Simulation summary

We ran DFT (r2SCAN) on the (100) orthorhombic Pd5Zn2Si surface in No. 55 (5.4 Å slab) and found that its surface formation energy is 1.5 J m-2. When the point defect Bi_{Se} (site 6 of 6) in triclinic InSe3 in No. 1 (dopant: Bi, 4.17%) is calculated with r²SCAN+D3(BJ), the unit-cell parameter a is 4.087 Å, the lattice constant b is 7.074 Å, the lattice parameter c is 8.958 Å, the ⟨d⟩ from the doped site to its 2 NNs is 2.714 Å and the relative variation of the volume per atom is 1.031 %. When the neutral point defect V_{Mo} in hexagonal Ni2Mo3O8 in No. 186 (26 atoms per supercell) is calculated with hybrid DFT (HSE06), the theoretical maximum gap around the Fermi energy is 1.685 eV, the theoretical gap between the highest occupied and lowest unoccupied levels is 1.685 eV, the total magnetization of the cell is 8 Bohr magnetons and the maximum local spin moment is 1.744 Bohr magnetons. As measured, undoped Ni2Mo3O8 (polar hexagonal A2Mo3O8 (kamiokite type), P63mc) has a band gap of 1.7 eV (single crystal, optical transmittance). When tetragonal TiNi4Al5 in No. 123 is calculated with hybrid DFT (HSE06), the near-Fermi-level density of states (DOS, window half-width ≈ 0.4 eV) is 0.353 states/eV per atom. We ran BEEF-vdW on the (0001) hexagonal Fe3As surface in No. 194 (10.5 Å slab) (remark: doubtful: it includes the strain energy of another functional's geometry) and found that its surface formation energy is 1.3 J m-2. We ran DFT (r2SCAN) on the (101) tetragonal NbAu4 surface in No. 139 (8.6 Å slab) and found that its near-Fermi-level density of states (DOS, window half-width ≈ 0.2 eV) is 0.487 states/eV per atom. When InGaTe3 in P21/c is calculated with r²SCAN+rVV10, the formation energy is -0.4 eV/atom. We ran r²SCAN-L on PuOsB4 in Cmmm (remark: not the ground state) and found that its theoretical energy gap is 0.0 eV.